First-principles data

- Hf1 I6 Ru1 (space group #162), biaxially strained by -0.75% in the (0001) plane: PET-MAD-S 1.6+D3(BJ) (machine-learned potential) (remark: without LO-TO splitting) top zone-centre optical mode 198 cm-1
- Al2 Ga2 N5 Sb1 (space group #160): PBEsol (remark: without LO-TO splitting) top zone-centre optical mode 736 cm-1
- ZrMn2 (space group I4/mmm), on the lattice of VMn2: r2SCAN (remark: without LO-TO splitting) top zone-centre optical mode 346 cm-1
- SrHfCoAs2 (space group I-4m2): r2SCAN (remark: without LO-TO splitting) top zone-centre optical mode 234 cm-1
- B2 Ba1 Rh3 (space group #191), biaxially strained by +1% in the (0001) plane: r2SCAN (remark: without LO-TO splitting) top zone-centre optical mode 539 cm-1
- C1 N2 O2 Y2 (space group #194), +2.25% strain applied along the [0001] axis: PBEsol (remark: without LO-TO splitting) top zone-centre optical mode 2187 cm-1
- Al4 As1 N1 P2 (space group #6), at the lattice parameters of Ga4NP2As: r2SCAN (remark: without LO-TO splitting) top zone-centre optical mode 610 cm-1
- FeSi-type MnSi: HSE06 (remark: doubtful; without LO-TO splitting) top zone-centre optical mode 417 cm-1; vs expt.: highest zone-centre phonon 452 cm⁻¹ (single crystal, 17 K, Raman scattering)
- Ag1 Cu1 S1 Si1 Te3 Zn1 (space group #1), biaxially strained by -1.6% in the (001) plane: MACE-MPA-0 (machine-learned potential) (remark: without LO-TO splitting) top zone-centre optical mode 384 cm-1
- Al3 As1 Ga1 Sb3 (space group #25), biaxially strained by +0.75% in the (100) plane: PBE0-1/3 (remark: without LO-TO splitting) top zone-centre optical mode 354 cm-1
- As1 Ga1 N3 Sc3 (space group #156): HSE12s (remark: without LO-TO splitting) top zone-centre optical mode 674 cm-1
- Hg1 Pd1 Ti4 (space group #123), at the lattice parameters of Zr4PdHg: PBEsol (remark: without LO-TO splitting) top zone-centre optical mode 224 cm-1
- As1 Ga2 N1 (space group #156): SevenNet-0 (machine-learned potential) (remark: without LO-TO splitting) top zone-centre optical mode 459 cm-1
- Pt1 S4 Se2 Zr2 (space group #156): r2SCAN+D3(BJ) (remark: without LO-TO splitting) top zone-centre optical mode 347 cm-1
- Al1 Zn2 (space group #12): r2SCAN (remark: without LO-TO splitting) top zone-centre optical mode 282 cm-1
- Cr5 Mo3 (space group #123): PET-OMat-S (machine-learned potential) (remark: without LO-TO splitting) top zone-centre optical mode 303 cm-1
- Zr3O (space group R-3c): PET-MAD-S 1.6 (machine-learned potential) (remark: without LO-TO splitting) top zone-centre optical mode 407 cm-1
- CdHg4Se3Te2 (space group Imm2), -0.8% biaxial strain in the (001) plane: PET-OMat-S (machine-learned potential) (remark: without LO-TO splitting) top zone-centre optical mode 159 cm-1
- In1 K1 O2 (space group #194), biaxially strained by -1% in the (11-20) plane: MACE-MPA-0 (machine-learned potential) (remark: without LO-TO splitting) top zone-centre optical mode 486 cm-1
- O6 Sr2 Ta1 Tl1 (space group #225): PBEsol (remark: without LO-TO splitting) top zone-centre optical mode 848 cm-1
- MoTa2VC2 (space group Pm): PBEsol (remark: without LO-TO splitting) top zone-centre optical mode 733 cm-1
- Cd1 Li2 Se4 Si1 (space group #82): r2SCAN (remark: without LO-TO splitting) top zone-centre optical mode 411 cm-1
- Au1 Ni4 Sc1 (space group #216): SOGGA (remark: without LO-TO splitting) top zone-centre optical mode 377 cm-1
- Cu3AsS4 (space group I-42m), +3% uniaxial strain along [100]: MACE-MPA-0 (machine-learned potential) (remark: without LO-TO splitting) top zone-centre optical mode 285 cm-1